DFT results

[PBE] iron monoboride (FeB) [Pnma, #62]: electronic density of states near the Fermi level (within about 0.2 eV) = 0.750 states/eV per atom, spin polarisation near the Fermi level = -66.03 %, max. atomic spin moment ms = 1.276 μB; vs measured: ordered moment = 1.1 μB (for Fe, 4 K, magnetisation)
[PBEsol] TaNbAl6 [Cmmm, #65], biaxially strained by -2.25% in the (010) plane: electronic density of states near the Fermi level (within about 0.2 eV) = 0.135 states/eV per atom, strain energy = 17.99 meV/atom, average of the two in-plane principal stresses (tension taken as positive) = -8.595 GPa
[rev-vdW-DF2] CrSe2 [P-3m1]: electronic density of states near the Fermi level (within about 0.2 eV) = 0.578 states/eV per atom, average Fermi velocity = 3.725 10⁵ m/s, spin polarisation near the Fermi level = 71.04 %, max. atomic spin moment ms = 2.480 μB
[PBE+SOC] Ta2AsP [Imm2, #44]: electronic density of states near the Fermi level (within about 0.2 eV) = 0.122 states/eV per atom
[PBEsol] HfZrN2 [C2/m, #12], biaxially strained by +1.6% in the (010) plane: electronic density of states near the Fermi level (within about 0.2 eV) = 0.313 states/eV per atom, strain energy = 9.578 meV/atom, average of the two in-plane principal stresses (tension taken as positive) = 8.267 GPa
[r2SCAN] Ge7Sn [Amm2, #38] (remark: doubtful): electronic density of states near the Fermi level (within about 0.2 eV) = 0.018 states/eV per atom
[PBEsol] PtPd4 [R-3m, #166], uniaxial ε_[0001] = +2%, ε⊥ = 0: electronic density of states near the Fermi level (within about 0.2 eV) = 2.031 states/eV per atom, strain energy = 5.575 meV/atom, uniaxial stress σ (positive in tension) = 5.866 GPa
[vdW-DF] Y2FeCo3B4 [C222], +3.6% uniaxial strain along [001], other dimensions held: electronic density of states near the Fermi level (within about 0.2 eV) = 0.417 states/eV per atom, strain energy = 14.15 meV/atom, uniaxial stress σ (positive in tension) = 10.04 GPa
[PBE] HfSnSe2Te2, sheet, +1% biaxial strain in its plane: electronic density of states near the Fermi level (within about 0.2 eV) = 0.257 states/eV per atom, strain energy = 1.742 meV/atom, average in-plane stress (tensile positive) = 0.591 N/m
[LDA] FeS [P4/nmm]: electronic density of states near the Fermi level (within about 0.2 eV) = 0.503 states/eV per atom, average Fermi velocity = 3.243 10⁵ m/s
[LDA] AuCu2 [P-3m1], -3% uniaxial strain along [0001], other dimensions held: electronic density of states near the Fermi level (within about 0.2 eV) = 0.279 states/eV per atom, average Fermi velocity = 10.69 10⁵ m/s, uniaxial stress σ (positive in tension) = -9.449 GPa
[PBE] fluorite-type lutetium dihydride: electronic density of states near the Fermi level (within about 0.2 eV) = 0.195 states/eV per atom, average Fermi velocity = 7.173 10⁵ m/s, isotropic shear modulus μ (Hill approximation) = 62.58 GPa, Young's modulus (Voigt–Reuss–Hill average) = 153.1 GPa, elastic tensor component C11 = 152.6 GPa, elastic tensor component C12 = 61.89 GPa